First-principles data

- Fe2Co2Al7 in C2/m: EAM (force field) Voigt–Reuss–Hill shear modulus 22.99 GPa, aggregate Young's modulus Y (VRH) 63.39 GPa, isotropic Poisson ratio (VRH) 0.379, polycrystalline longitudinal elastic wave velocity v_l 5.308 km s⁻¹, transverse elastic wave velocity in the polycrystal 2.347 km s⁻¹, Θ_D (elastic) 318.9 K
- intermetallic TiFe2Al5 in I4/mmm, (100)-oriented surface, 7.8 Å slab: EAM (force field) surface formation energy 1.19 J m⁻²
- intermetallic CaPdIn2 in Cmcm, (001)-oriented surface, 7.7 Å slab: MACE-MPA-0 (machine-learned potential) surface formation energy 0.86 J m⁻²
- intermetallic Au4CuGa, thin (010)-oriented layer, ~11 Å slab cut parallel to {001} of the tetragonal parent structure, with Ag occupying the outermost Au sites: DFT (r2SCAN) work function Φ 4.21 eV
- Tl5Te2Br in I4/mcm: hybrid DFT (HSE06) computed largest energy gap near the Fermi level 0.533 eV, computed HOMO-LUMO gap 0.533 eV
- K2Na2HgAs2 (potassium sodium mercury arsenide) in R-3m, (0001)-oriented surface, 9.4 Å slab: DFT (LDA) IP 2.35 eV
- Bi2S2Te in R3m, titanium replacing bismuth (next to 3 S and 3 Te), 1 out of 14: vdW-DF2 (remark: doubtful: the moment doesn't fit the electron count, so bands are partly filled on this k-mesh) total magnetization of the cell 0.500 μB, largest local spin magnetic moment μ_spin 0.360 μB
- Ga2AlN3 in Pm, neutral Ga vacancy (site 4 of 4), 48-atom cell: TASK total magnetization of the cell 3 μB, largest local spin magnetic moment μ_spin 0.548 μB
- skippenite (Bi2Se2Te) in R-3m: DFT (LDA) computed largest energy gap near the Fermi level 0.598 eV, computed HOMO-LUMO gap 0.598 eV; vs measured: Bi2Se2Te (alloy, R-3m): band gap 0.25 eV (ARPES at 10-80 K)
- chalcopyrite magnesium silicon phosphide: DFT (r2SCAN) C44 57.46 GPa, isotropic Poisson ratio (VRH) 0.293, polycrystalline longitudinal elastic wave velocity v_l 7.580 km s⁻¹, transverse elastic wave velocity in the polycrystal 4.101 km s⁻¹, Θ_D (elastic) 495.7 K
- orthorhombic Ba2SiO4 in Pnma, Lu substituting for Ba (7-fold site), 1 in 8: optB88-vdW (remark: doubtful: it includes the strain energy of another functional's geometry) substitution energy E_sub 2.38 eV
- Sr4PSbICl in P2/m: DSH computed band-gap energy 2.18 eV
- intermetallic YRhPdIn in F-43m, gold replacing rhodium, 1 out of 8: PET-OMat-S (machine-learned potential) substitution energy E_sub -0.03 eV
- Y2AuP2O in C2/m, (110)-oriented surface, 7.7 Å slab: hybrid DFT (HSE06) computed band-gap energy 0.64 eV
- W5Si3 in C2/c, Re substituting for W (6-fold site), 1 in 20: hybrid DFT (HSE06) substitution energy E_sub 0.01 eV
- Ca4Sb2N in I4/mmm: PET-OMAD-S (machine-learned potential) C44 15.99 GPa, isotropic Poisson ratio (VRH) 0.277, polycrystalline longitudinal elastic wave velocity v_l 4.577 km s⁻¹, transverse elastic wave velocity in the polycrystal 2.542 km s⁻¹, Θ_D (elastic) 286.9 K
- Ga2B2P3Sb in P1, selenium replacing phosphorus (site 2 of 6), 1 out of 12: r²SCAN+D3(BJ)-ATM computed largest energy gap near the Fermi level 0.693 eV, computed HOMO-LUMO gap 0.000 eV
- intermetallic Ta8Pt in I4/mmm, neutral tantalum vacancy (14-fold site), supercell of 27 atoms: r²SCAN+SOC D(E) averaged from about 0.4 eV below to about 0.4 eV above E_F 0.807 states/eV per atom
- Cd4ZnHg3Se4Te4 in Cm: MACE-MPA-0+D3(BJ) (machine-learned potential) average volume per atom 31.4 Å³ per atom
- Ga3PAs2, (010) film, about 10 Å thick ({10-10} on the underlying hexagonal axes), with Bi for the outermost As: PBEsol+D3(BJ) (remark: doubtful) work function Φ 3.41 eV
- Mg3Y3CuZnGa in P3, neutral interstitial gallium, supercell of 27 atoms: DFT (r2SCAN) D(E) averaged from about 0.4 eV below to about 0.4 eV above E_F 0.556 states/eV per atom
- stannite CZTSe, scandium replacing tin, 1 out of 4: DFT (r2SCAN) substitution energy E_sub -2.83 eV
- Na2Li2V4SeS7 in Cm: hybrid DFT (HSE06) average distance from S to its 3 nearest neighbors 2.364 Å, average distance from Se to its 3 nearest neighbors 2.456 Å
- intermetallic MnFeCoNi in I-4m2: DFT (r2SCAN) D(E) averaged from about 0.4 eV below to about 0.4 eV above E_F 0.958 states/eV per atom, spin polarization near the Fermi level -42.68 %, largest local spin magnetic moment μ_spin 3.272 μB
- Ca2PdIn in P4/mmm, neutral Ca vacancy, 32-atom cell: hybrid DFT (HSE06) D(E) averaged from about 0.4 eV below to about 0.4 eV above E_F 0.386 states/eV per atom
- intermetallic Co3Cu2Al8 in Cmmm, iron replacing cobalt (8-fold site), 1 out of 6: hybrid DFT (HSE06) substitution energy E_sub 1.64 eV
- ScAgTe2 (scandium silver telluride) in P-421m, (100)-oriented surface, 13.4 Å slab: PET-OMat-S (machine-learned potential) surface formation energy 0.33 J m⁻²
- InTe (indium monotelluride) in C2/m: r²SCAN+D3(BJ) Voigt–Reuss–Hill shear modulus 12.99 GPa, aggregate Young's modulus Y (VRH) 32.65 GPa, isotropic Poisson ratio (VRH) 0.256
- intermetallic LaPd8In2 in P-1: r²SCAN+SOC (remark: doubtful: it includes the strain energy of another functional's geometry) enthalpy of formation -0.56 eV/atom
- intermetallic Pd3Ni7 in C2/m, (100)-oriented surface, 6.4 Å slab: DFT (r2SCAN) D(E) averaged from about 0.2 eV below to about 0.2 eV above E_F 1.139 states/eV per atom, spin polarization near the Fermi level -75.93 %, largest local spin magnetic moment μ_spin 1.061 μB
- ZrS (zirconium monosulfide) in P4/nmm, iridium replacing zirconium, 1 out of 16: DFT (r2SCAN) (remark: doubtful: the cells may differ in a second way, such as a distortion that only some of them made, so their differences needn't come from the stated change) a-axis lattice constant 3.622 Å, cell parameter along the c axis 5.605 Å, average distance from the dopant site to its 6 nearest neighbors 2.668 Å, change in average atomic volume 2.131 %
- Sc2BiO (scandium bismuth oxide) in P4/nmm, neutral oxygen vacancy, pure-element reservoirs, 32-atom supercell: hybrid DFT (HSE06) (remark: doubtful: it includes the strain energy of another functional's geometry) formation energy E_f 5.72 eV